First-principles data

When a Te dopant on an As site (TeAs) in chalcopyrite cadmium tin diarsenide (1 out of 20) is calculated with r²SCAN, the lattice parameter along the a axis is 6.174 angstrom, the length of lattice vector c is 12.13 angstrom, the average distance from the dopant site to its 4 nearest neighbors is 2.899 angstrom and the ΔV/V (per-atom volumes) is 1.734 %.

We ran r²SCAN on Sc5Sb4Te (space group No. 87) and found that its lattice parameter along the a axis is 9.311 angstrom, its length of lattice vector c is 5.891 angstrom, its calculated density is 5.459 g/cm³, its average nearest-neighbor distance is 2.914 angstrom and its minimum distance between any two atoms is 2.907 angstrom.

When a Br dopant on a Se site (BrSe) (site 3 of 3) in W5S7Se3 (space group No. 8) (1 out of 9) is calculated with r2SCAN+D3(BJ), the lattice parameter along the a axis is 12.79 angstrom, the cell length b is 3.207 angstrom, the length of lattice vector c is 14.50 angstrom, the average distance from the dopant site to its 3 nearest neighbors is 2.635 angstrom and the ΔV/V (per-atom volumes) is -0.025 %.

When MoPO4F (space group No. 15) is calculated with GGA-PBEsol (remark: doubtful: the cells may be in different spin or electronic states, so their differences needn't come from the stated change), the lattice parameter along the a axis is 7.418 angstrom, the cell length b is 7.409 angstrom, the length of lattice vector c is 7.468 angstrom and the conventional-cell β is 118.2 deg.

When a Bi dopant on a Te site (BiTe) in caesium tellurite (Cs2TeO3) (space group No. 143) (1 out of 6) is calculated with r²SCAN, the lattice parameter along the a axis is 6.828 angstrom, the length of lattice vector c is 7.973 angstrom, the average distance from the dopant site to its 3 nearest neighbors is 2.019 angstrom and the ΔV/V (per-atom volumes) is 0.697 %.

We ran r²SCAN on Pd6SnSb2 (space group No. 189) and found that its lattice parameter along the a axis is 7.471 angstrom and its length of lattice vector c is 3.198 angstrom.

We ran r²SCAN on Sn4Si3Ge5 (space group No. 1) and found that its lattice parameter along the a axis is 10.79 angstrom, its cell length b is 10.79 angstrom and its length of lattice vector c is 11.05 angstrom.

When Ag substituting for Ni (site 4 of 4) in RuCo7Ni4 (space group P3m1) (25% Ag) is calculated with GGA-PBEsol, the lattice parameter along the a axis is 2.533 angstrom, the length of lattice vector c is 24.31 angstrom, the average distance from the dopant site to its 12 nearest neighbors is 2.641 angstrom and the ΔV/V (per-atom volumes) is 5.264 %.

When NbCo7 (space group No. 225) is calculated with r²SCAN, the lattice parameter along the a axis is 7.169 angstrom.

When Mg2ZnO3 (space group No. 65) is calculated with r²SCAN, the lattice parameter along the a axis is 4.228 angstrom, the cell length b is 12.69 angstrom and the length of lattice vector c is 4.225 angstrom.

When a Sc dopant on a Nb site (ScNb) in WC-type niobium(III) nitride (1 out of 18) is calculated with r²SCAN, the lattice parameter along the a axis is 2.959 angstrom, the length of lattice vector c is 2.868 angstrom, the average distance from the dopant site to its 6 nearest neighbors is 2.266 angstrom and the ΔV/V (per-atom volumes) is 0.122 %.

We ran GGA-PBEsol on dilithium disulfide (LiS) (space group No. 69) (remark: doubtful) and found that its lattice parameter along the a axis is 6.238 angstrom and its cell length b is 6.240 angstrom.

We ran GGA-PBEsol on Mn5Ir (space group No. 189) and found that its lattice parameter along the a axis is 4.361 angstrom, its length of lattice vector c is 3.997 angstrom, its calculated density is 11.78 g/cm³, its average nearest-neighbor distance is 2.465 angstrom and its minimum distance between any two atoms is 2.458 angstrom.

We ran r²SCAN on Ru2Ni2Cu3 (space group No. 160) and found that its lattice parameter along the a axis is 2.580 angstrom and its length of lattice vector c is 43.53 angstrom.

We ran r²SCAN on a Te dopant on a P site (TeP) in AgIn3P2Se2 (space group No. 115) (1 out of 8) and found that its lattice parameter along the a axis is 4.256 angstrom, its length of lattice vector c is 12.25 angstrom, its average distance from the dopant site to its 4 nearest neighbors is 2.877 angstrom and its ΔV/V (per-atom volumes) is 3.145 %.

When Ti3Co2Pd2As4 (space group Pm) is calculated with r²SCAN, the lattice parameter along the a axis is 6.263 angstrom, the cell length b is 3.777 angstrom and the length of lattice vector c is 7.180 angstrom.

We ran r²SCAN on Ta6WMo5 (space group No. 71) and found that its lattice parameter along the a axis is 4.558 angstrom, its cell length b is 6.439 angstrom and its length of lattice vector c is 13.62 angstrom.

When Ta2Mo2S7Te (space group No. 156) is calculated with r2SCAN+D3(BJ), the lattice parameter along the a axis is 3.249 angstrom and the length of lattice vector c is 25.18 angstrom.

When Co substituting for Si (site 4 of 10) in SnGe2Si5 (space group P3m1) (1 in 30) is calculated with r²SCAN, the lattice parameter along the a axis is 3.955 angstrom, the length of lattice vector c is 26.24 angstrom, the average distance from the dopant site to its 4 nearest neighbors is 2.235 angstrom and the ΔV/V (per-atom volumes) is -0.866 %.

When Br substituting for O (next to 4 La) in La2Sn2O7 (space group Fd-3m) (1 in 28) is calculated with r²SCAN, the lattice parameter along the a axis is 10.92 angstrom, the average distance from the dopant site to its 4 nearest neighbors is 2.757 angstrom and the ΔV/V (per-atom volumes) is 5.428 %.

When a Zr dopant on an In site (ZrIn) (3-fold site) in In3Se4 (space group No. 166) (1 out of 12) is calculated with rVV10, the lattice parameter along the a axis is 4.095 angstrom, the length of lattice vector c is 38.52 angstrom, the average distance from the dopant site to its 3 nearest neighbors is 2.637 angstrom and the ΔV/V (per-atom volumes) is 0.608 %.

When a Br dopant on a Se site (BrSe) in RbLaSe2 (space group No. 166) (12.5% Br substitution) is calculated with r²SCAN, the lattice parameter along the a axis is 4.448 angstrom, the length of lattice vector c is 23.90 angstrom, the average distance from the dopant site to its 3 nearest neighbors is 3.209 angstrom and the ΔV/V (per-atom volumes) is -0.544 %.

When Au substituting for Cd (next to 4 S) in Mg2Cd3S4Te (space group I-4m2) (1 in 15) is calculated with r²SCAN, the lattice parameter along the a axis is 4.211 angstrom, the length of lattice vector c is 29.14 angstrom, the average distance from the dopant site to its 4 nearest neighbors is 2.524 angstrom and the ΔV/V (per-atom volumes) is -0.446 %.

When a Ga dopant on a Pb site (GaPb) (site 1 of 5) in Pb5Sn2S5Se2 (space group No. 8) (1 out of 15) is calculated with r²SCAN, the lattice parameter along the a axis is 7.297 angstrom, the cell length b is 4.217 angstrom, the length of lattice vector c is 24.36 angstrom and the ΔV/V (per-atom volumes) is -0.665 %.

When AgHgSI (space group No. 51) is calculated with HSE, the lattice parameter along the a axis is 10.43 angstrom, the cell length b is 4.668 angstrom, the length of lattice vector c is 10.02 angstrom, the calculated density is 6.365 g/cm³, the average nearest-neighbor distance is 2.585 angstrom and the mean nearest-neighbour (NN) distance of iodine for a coordination number of 2 is 2.973 angstrom. Experiment gives AgHgSI (Pmma) a = 10.159, b = 4.647, c = 9.849 Å (on the paper's own axes). Experiment gives AgHgSI (high-temperature orthorhombic) a density of 6.7 g/cm³ (X-ray density).

We ran r²SCAN on Ag8SbP2 (space group No. 12) and found that its lattice parameter along the a axis is 7.937 angstrom, its cell length b is 11.32 angstrom, its length of lattice vector c is 4.671 angstrom, its calculated density is 8.354 g/cm³, its average nearest-neighbor distance is 2.585 angstrom and its conventional-cell β is 97.39 deg.

We ran r2SCAN+rVV10 on a Mg dopant on a Nb site (MgNb) in 2H-niobium(IV) sulfide (1 out of 8) and found that its lattice parameter along the a axis is 3.364 angstrom, its length of lattice vector c is 11.93 angstrom, its average distance from the dopant site to its 6 nearest neighbors is 2.555 angstrom and its ΔV/V (per-atom volumes) is 0.671 %.

We ran r²SCAN on Sn substituting for Nb (site 2 of 2) in Ti2WNb2C5 (space group R3m) (1 in 8) and found that its lattice parameter along the a axis is 3.118 angstrom, its length of lattice vector c is 38.21 angstrom, its average distance from the dopant site to its 6 nearest neighbors is 2.261 angstrom and its ΔV/V (per-atom volumes) is 0.908 %.

We ran r2SCAN+D3(BJ) on Ge substituting for P (site 1 of 4) in orthorhombic SiP2 (space group Pnma) (1 in 32) and found that its lattice parameter along the a axis is 10.15 angstrom, its cell length b is 3.451 angstrom, its length of lattice vector c is 13.93 angstrom, its average distance from the dopant site to its 3 nearest neighbors is 2.323 angstrom and its ΔV/V (per-atom volumes) is 0.232 %.

When a Pd dopant on a Cu site (PdCu) in MgCuSb (space group No. 62) (1 out of 8) is calculated with r²SCAN, the lattice parameter along the a axis is 7.378 angstrom, the cell length b is 4.265 angstrom, the length of lattice vector c is 7.487 angstrom, the average distance from the dopant site to its 9 nearest neighbors is 2.764 angstrom and the ΔV/V (per-atom volumes) is 0.524 %.

When a Zn dopant on a Cd site (ZnCd) (site 2 of 6) in cadmium monoxide (CdO) (space group No. 156) (1 out of 24) is calculated with r²SCAN, the lattice parameter along the a axis is 3.602 angstrom, the length of lattice vector c is 17.18 angstrom, the average distance from the dopant site to its 4 nearest neighbors is 2.000 angstrom and the ΔV/V (per-atom volumes) is -1.331 %.

When an Y dopant on a Zn site (YZn) (site 4 of 4) in Cd3Zn4O7 (space group No. 8) (1 out of 8) is calculated with r²SCAN, the lattice parameter along the a axis is 14.89 angstrom, the cell length b is 3.387 angstrom, the length of lattice vector c is 8.381 angstrom, the average distance from the dopant site to its 4 nearest neighbors is 2.149 angstrom and the ΔV/V (per-atom volumes) is 3.928 %.